First-principles data

crystal & symmetry & system & observed & theory & remark & result \\
\hline
Ga6P5As & P-4m2 & - & - & r2SCAN & - & lattice constant a 3.880 Å; lattice constant c 16.45 Å; density 4.344 g/cm³; mean distance to the nearest neighbour 2.371 Å \\
Ag2In2STe3 & C2 & at 1.5 GPa & - & HSE06 & - & lattice constant a 13.69 Å; lattice constant b 6.352 Å; lattice constant c 6.263 Å; density 5.842 g/cm³; mean distance to the nearest neighbour 2.610 Å; mean distance from the In site to its 4 nearest neighbours 2.707 Å \\
alpha′-InAg₃ & Pm3̄m, no. 221 & uniaxial strain ε = -0.5% along [111] & unstrained InAg3 (Pm-3m): a = 4.144 Å (diffraction) & r2SCAN & doubtful: the k-mesh, or the interpolation on it, may be too coarse & lattice constant a 4.188 Å; density 9.912 g/cm³; mean distance to the nearest neighbour 2.954 Å; shortest distance from Ag to its first shell of neighbours 2.954 Å; longest distance from Ag to its first shell of neighbours 2.969 Å; mean transverse strain 0.232 % \\
Y2AgAuTe & Amm2 & - & - & PBEsol & doubtful & lattice constant a 7.188 Å; lattice constant c 7.837 Å \\
SnAg₂BaS₂Se₂ & C2, no. 5 & - & - & HSE06 & - & lattice constant a 10.89 Å; lattice constant b 7.439 Å; lattice constant c 7.000 Å; density 5.285 g/cm³; mean distance to the nearest neighbour 2.573 Å; β of the conventional cell 129.8 ° \\
AuNb₃ & Pm3̄n, no. 223 & - & a = 5.21 Å (A15) & r2SCAN & - & lattice constant a 5.214 Å; density 11.14 g/cm³; mean distance to the nearest neighbour 2.684 Å; mean distance from Au to its 12 nearest neighbours 2.915 Å \\
Pt₂TiS₃Se₃ & P3m1, no. 156 & (0001) in-plane biaxial strain of -3% & - & r²SCAN+D3(BJ) & - & lattice constant a 3.474 Å; lattice constant c 17.33 Å; density 7.071 g/cm³; mean distance to the nearest neighbour 2.425 Å; shortest distance from S to its first shell of neighbours 2.380 Å; longest distance from S to its first shell of neighbours 2.409 Å \\
PdZr₂Sb₃ & P4̄m2, no. 115 & - & - & r2SCAN & - & lattice constant a 3.955 Å; lattice constant c 8.649 Å; density 8.031 g/cm³; mean distance to the nearest neighbour 2.914 Å \\
HfVSi2O7 & C2 & - & - & r2SCAN & - & lattice constant a 6.535 Å; lattice constant b 8.485 Å; lattice constant c 4.714 Å; density 5.166 g/cm³; mean distance to the nearest neighbour 1.707 Å; β of the conventional cell 102.1 ° \\
chalcopyrite zinc tin arsenide & - & (001) in-plane biaxial strain of -0.5% & unstrained ZnSnAs2 (I-42d): density = 5.53 g/cm³ (298 K, pycnometry); unstrained ZnSnAs2 (chalcopyrite, I-42d): a = 5.851, c = 11.704 Å (298 K) & HSE06 & - & lattice constant a 5.855 Å; lattice constant c 11.85 Å; density 5.462 g/cm³; mean distance to the nearest neighbour 2.513 Å; shortest distance from Sn to its first shell of neighbours 2.615 Å; longest distance from Sn to its first shell of neighbours 2.615 Å \\
Li₂RbSbBr₆ & R3̄, no. 148 & (0001) in-plane biaxial strain of -0.8% & - & HSE06 & - & lattice constant a 6.906 Å; lattice constant c 25.10 Å; density 3.366 g/cm³; mean distance to the nearest neighbour 2.803 Å; shortest distance from Li to its first shell of neighbours 2.717 Å; longest distance from Li to its first shell of neighbours 2.809 Å \\
CuAu-ordered copper indium sulfide & P4̄m2, no. 115 & (001) in-plane biaxial strain of +1% & unstrained CuInS2 (chalcopyrite, I-42d): density = 4.75 g/cm³; unstrained CuInS2 (P-4m2): a = 3.932, c = 5.498 Å (single crystal, single-crystal X-ray diffraction) & HSE06 & - & lattice constant a 3.988 Å; lattice constant c 5.452 Å; density 4.644 g/cm³; mean distance to the nearest neighbour 2.384 Å; shortest distance from Cu to its first shell of neighbours 2.350 Å; longest distance from Cu to its first shell of neighbours 2.350 Å \\